DFT results

At the HSE06+D3(BJ) level, C$_{14}$H$_{10}$N$_4$O$_4$ [No. 2] shows a computed E$_g$ of 4.21 eV. At the MS2 level, NbKS$_2$ [No. 187] shows a mean atomic volume of 20.0 Å³/atom. Experiment gives NbKS2 (P63/mmc) a volume of 19.65 Å³/atom (diffraction). According to r²SCAN, AlInSe$_2$ [No. 15] (remark: without LO-TO splitting) has a highest phonon wavenumber at q = 0 (without LO–TO splitting) of 424 cm^-1. At the HSE06 level, AuCaP [No. 187] (remark: doubtful: it includes the strain energy of another functional's geometry) shows a formation energy from the elements of -0.93 eV per atom. According to r2SCAN+rVV10, AlRu$_5$Ti$_4$ [No. 123] (+2.4% uniaxial strain along [100]) has a N(E) within ~0.2 eV of E$_F$ of 0.234 states/eV per atom. According to EAM (force field), MgTaCo2 [Fm-3m] has a lowest q = 0 optical phonon frequency ν$_{opt}$ (minus sign if imaginary) of 161.8 cm^-1. According to vdW-DF-C09, ZnBa$_2$O$_3$ [No. 164] has a lowest q = 0 optical phonon frequency ν$_{opt}$ (minus sign if imaginary) of -111.3 cm^-1. According to HSE06+D3(BJ), SnAg$_2$Cl$_6$ [No. 148] has a mean atomic volume of 23.6 Å³/atom.